Computed values

* FeSb4 [C2, monoclinic], Pt substitutional on Fe, site fraction 1/6: r²SCAN+rVV10 calculated largest energy gap near the Fermi level 0.312 eV, calculated E_gap (HOMO-LUMO) 0.000 eV
* Ti4SnTe8 [R-3m, rhombohedral], neutral C at an interstitial site, 26-site supercell: HISS (remark: doubtful) net spin magnetisation per cell 2 μ_B, highest spin magnetic moment among all atomic sites 0.972 μ_B
* Hf6PdAs2 [P31m, trigonal], neutral interstitial Hf, 27 atoms per supercell, pure elements as reference: DFT-HSE06 (remark: doubtful: it includes the strain energy of another functional's geometry) defect formation enthalpy ΔHf 4.18 eV
* LaZr2CrN4 [P2_1/m, monoclinic]: DFT-PBEsol density of states N(E) averaged over approximately EF ± 0.4 eV 0.466 states/eV per atom
* WPd4(001) surface [I4/m, tetragonal], 9.6 Å thick film: WC vacuum work function 4.84 eV
* Hf3TaNi2 [Fmm2]: SevenNet-l3i5 (machine-learned potential) cell volume per atom 17.3 Å3/atom
* MgZr2In [I4/mmm, tetragonal], neutral N at an interstitial site, 32 atoms per supercell, pure elements as reference: DFT (LDA) (remark: doubtful: it includes the strain energy of another functional's geometry) defect formation enthalpy ΔHf -3.24 eV
* TiCo4Cu [F-43m], neutral Cu vacancy, 24-atom cell: OFR2 (remark: doubtful) density of states N(E) averaged over approximately EF ± 0.4 eV 1.074 states/eV per atom, degree of spin polarisation around EF -57.40 %, net spin magnetisation per cell 19.39 μ_B, highest spin magnetic moment among all atomic sites 1.472 μ_B
* ZnGeO3 ilmenite, Nb substitutional on Ge, site fraction 1/8: DD-r²SCANH calculated largest energy gap near the Fermi level 3.518 eV, calculated E_gap (HOMO-LUMO) 2.037 eV, net spin magnetisation per cell 1 μ_B, highest spin magnetic moment among all atomic sites 0.556 μ_B
* SrCaNi3(11-20) surface [P3m1, trigonal], 8.0 Å thick film: WC density of states N(E) averaged over approximately EF ± 0.2 eV 1.122 states/eV per atom
* Au3In4Bi3 [P3m1, trigonal]: DFT-r2SCAN density of states N(E) averaged over approximately EF ± 0.4 eV 0.393 states/eV per atom
* YIn6(100) surface [P4/nbm, tetragonal], 9.8 Å thick film: DFT-r2SCAN vacuum work function 4.00 eV
* LaZnAl [Imm2, orthorhombic]: rMS-RPBEl (remark: doubtful: the average over energy may be far from the value at the Fermi level itself, and can even change the other way) density of states N(E) averaged over approximately EF ± 0.4 eV 0.572 states/eV per atom
* In3Ga2Te3Se2(100) surface [I4/mmm, tetragonal], 8.3 Å thick film: optPBE-vdW (remark: doubtful: it includes the strain energy of another functional's geometry) surface formation energy 0.20 J m⁻²
* MoO3-II [P2_1/m, monoclinic]: DFT-HSE06 calculated largest energy gap near the Fermi level 3.306 eV, calculated E_gap (HOMO-LUMO) 3.306 eV; vs measured: MoO3 (orthorhombic, Pnma): band gap = 3.03 eV (powder, UV-vis diffuse reflectance)
* YAlSi2 [P-3m1, trigonal]: DFT-HSE06 (remark: doubtful: it includes the strain energy of another functional's geometry) formation energy per atom -0.49 eV atom⁻¹